KLiBeF4 in P63; HSE06 hybrid DFT; calculated smallest direct gap: 9.37 eV
Rb2Na9LiO6 in Pm; HSE06 hybrid DFT; calculated smallest direct gap: 3.19 eV
Li3CaVN3 in R-3; HSE06 hybrid DFT; calculated smallest direct gap: 3.66 eV
Sr2InTaO6 in Fm-3m; DFT (PBE); calculated smallest direct gap: 4.05 eV [observed: Sr2InTaO6 (P21/c): band gap = 3.84 eV (powder, diffuse reflectance)]
ullmannite-type IrSbS; HSE06 hybrid DFT; calculated smallest direct gap: 2.27 eV
TlSe-type thallium monosulfide; HSE06 hybrid DFT; calculated smallest direct gap: 1.50 eV [observed: TlS (α-NaFeO2 type, R-3m): optical gap = 1.0 eV (normal conditions, approximate, optical absorption)]
silver monoiodide-IV; HSE06 hybrid DFT; calculated smallest direct gap: 2.43 eV [observed: AgI (P63mc): band gap = 2.8 eV]
indium selenobromide in R3m; HSE06 hybrid DFT; calculated smallest direct gap: 2.55 eV